[SCAN] La2NiGeO6 (P4/mmm, no. 123): calculated bandgap = 0.0 eV
[mBJ] Bi2O3 (R-3c), on the lattice of Tl2O3: calculated bandgap = 2.5 eV; vs measured: unstrained Bi2O3 (δ): band gap = 2.75 eV (indirect)
[vdW-DF-cx] 2H-molybdenum ditelluride (P63/mmc, no. 194), uniaxial [1-100] strain of +1.2%: calculated bandgap = 0.6 eV; vs measured: unstrained MoTe2 (2H, P63/mmc): band gap = 1.0 eV (bulk, indirect)
[rSCAN] Ga7Te10 (R32, no. 155), under an applied pressure of 2 GPa: calculated bandgap = 1.1 eV
[PBE+D3] hexagonal LiZnSb (P63mc), at 6 GPa: calculated bandgap = 0.4 eV
[HSE06@PBE] willemite-II silicon nitride: calculated bandgap = 5.5 eV; vs measured: Si3N4 (amorphous): band gap = 5.0 eV (approximate value)
[PBE0@PBE] CdZn3S4 (P3m1, no. 156): calculated bandgap = 3.3 eV; vs measured: Cd0.25Zn0.75S (alloy, P63mc): band gap = 3.2 eV (film, optical absorption)
[GLLB-SC] titanium dioxide (P3221, no. 154): calculated bandgap = 5.8 eV; vs measured: TiO2 (anatase, I41/amd): band gap = 3.28 eV (commercial powder, 9 m2/g)